Computed values

With SevenNet-l3i5 (machine-learned potential), we obtain for Pd6TlBBi [P-6] (remark: without LO-TO splitting) a maximum zone-center phonon frequency (no LO-TO splitting) of 399 cm⁻¹.
With PET-OMat-S (machine-learned potential), we obtain for GaAlO₃ [Cm] a V/N of 10.3 Å³/atom.
With HSE06@PBE, we obtain for ordered Ge₀.₇₅Si₀.₂₅O₂ [C2/m] (uniaxially strained by -2.4% along [001], zero transverse strain) a calculated electronic band gap of 4.61 eV.
With PET-MAD-S 1.6 (machine-learned potential), we obtain for ScP₂S₄I [P4/mmm] (remark: without LO-TO splitting) a maximum zone-center phonon frequency (no LO-TO splitting) of 347 cm⁻¹.
Calculations on ScTaMo2 [P2/m] with PET-OMAD-S (machine-learned potential) yield a frequency of the lowest Γ-point optical mode (negative values denote imaginary frequencies) of 114.1 cm⁻¹.
With optB86b-vdW, we obtain for Ge₂N₂O [Cc] (+1% uniaxial strain parallel to [010]) a calculated minimum direct band gap of 2.628 eV.
With WC, we obtain for Ba₂SrTi₃O₉ [Pm] (remark: doubtful) a mh* (harmonic average over directions) of 1.183 m₀.
Calculations on RhPt [R3̄m] with LAK yield a V/N of 15.3 Å³/atom.
Calculations on NbMoAl₆ [Cmmm] with DFT (PBEsol) yield a Debye temperature derived from elastic moduli of 596.6 K.
Calculations on ordered GaP₀.₅As₀.₅ [Pmn2₁] with r2SCAN meta-GGA yield a bulk elastic modulus of 80 GPa.
Calculations on HfV₃C₄ [C2/m] with GFN1-xTB (tight binding) yield a V/N of 9.3 Å³/atom.
With DFT (PBEsol), we obtain for Si₃CGe₂ [P3m1] (biaxially strained by -1.5% in the (0001) plane) a DOS within ~0.2 eV of EF of 0.175 states/eV per atom, an E_strain of 4.986 meV atom⁻¹ and an average in-plane stress (tensile positive) of -2.845 GPa.
Calculations on GaAlAs2 [P3m1] (+0.75% biaxial strain in the (0001) plane) with PET-OMAD-S+D3(BJ) (machine-learned potential) yield a V/N of 22.4 Å³/atom.
Calculations on InN (at p = 3 GPa) with DFT (PBEsol) yield a bulk elastic modulus of 138 GPa. Experiment gives InN (wurtzite, P63mc) at ambient pressure a bulk modulus of 139 GPa (X-ray).
With DFT-LDA, we obtain for a sheet of NbSe2 (+2% biaxial strain in its plane) an electron work function of 5.83 eV.
Calculations on TiWRu₂ [P4/mmm] (biaxially strained by +3% in the (001) plane) with r2SCAN meta-GGA yield a DOS within ~0.2 eV of EF of 0.740 states/eV per atom and an average Fermi velocity of 3.818 10⁵ m/s.
With WC, we obtain for LaGa₆ [Pm3̄m] an E_f of 0.31 eV atom⁻¹.
With HSE06@PBE, we obtain for GaAlN2 [Pmn21] (-2.4% uniaxial strain along [100]) a calculated minimum direct band gap of 3.974 eV.
Calculations on a sheet of WSeTe with r2SCAN meta-GGA (remark: doubtful) yield an IP of 4.75 eV.
Calculations on ordered SrHf₀.₅Ti₀.₅O₃ [Pmm2] with MACE-MPA-0 (machine-learned potential) (remark: without LO-TO splitting) yield a maximum zone-center phonon frequency (no LO-TO splitting) of 776 cm⁻¹.
With PBE+D3, we obtain for Sn₃SSe₅ [P3m1] a calculated minimum direct band gap of 0.814 eV. When Sn3SSe5 (alloy, P-3m1) is measured, the optical gap is 1.41 eV (300 K, piezoreflectance).
Calculations on YHfZr₂ [P3m1] with r2SCAN meta-GGA yield a DOS within ~0.4 eV of EF of 1.002 states/eV per atom.
With DFT (PBEsol), we obtain for zinc-blende FeN [F4̄3m] (-1.6% uniaxial strain parallel to [110]) a theoretical density of 6.402 g/cm^3, a nearest-neighbor distance averaged over all atoms of 1.803 Å, a minimum first-shell distance around Fe of 1.803 Å, a maximum first-shell Fe–neighbour separation r_max of 1.808 Å and an average Poisson strain of 0.604 %.
Calculations on a sheet of Bi2Te3 with PBE+D3(BJ) (remark: without LO-TO splitting) yield a maximum zone-center phonon frequency (no LO-TO splitting) of 151 cm⁻¹.
With DFT (PBEsol), we obtain for YSc2InN4 [I-4m2] (-1% uniaxial strain along [110]) (remark: without LO-TO splitting) a maximum zone-center phonon frequency (no LO-TO splitting) of 501 cm⁻¹.
With DFT-LDA, we obtain for ordered CuAlSe₁.₅Te₀.₅ [C2] (uniaxially strained by +1.6% along [100], zero transverse strain) a calculated electronic band gap of 0.59 eV.
Calculations on ordered Si₀.₅Ge₂.₅N₄ [Cc] with PET-OMat-S+D3(BJ) (machine-learned potential) yield an E_f of -0.38 eV atom⁻¹.
With r2SCAN meta-GGA, we obtain for SiO₂ [I4₁/amd] a calculated electronic band gap of 6.67 eV. In the lab, SiO2 (amorphous, fused silica) shows a band gap of 9.0 eV (298 K).
Calculations on ordered Sn₀.₅Si₂.₅N₄ [R3̄m] with DFT (PBEsol) yield a static εr of 14.1.
Calculations on Mo6SnS8 [R-3] with DFT (PBEsol) yield a V/N of 17.9 Å³/atom. Experimentally, it has a volume of 18.39 Å³/atom (diffraction).
Calculations on Cu₂F₃ [R3̄c] with r2SCAN meta-GGA (remark: doubtful: it includes the strain energy of another functional's geometry) yield an E_f of -1.50 eV atom⁻¹.
With DFT (PBEsol), we obtain for WS₃ [Pm3̄m] a theoretical density of 4.662 g/cm^3, a nearest-neighbor distance averaged over all atoms of 2.319 Å, a cell parameter a of 4.638 Å and an average S-site bond length (2 nearest neighbors) of 2.319 Å.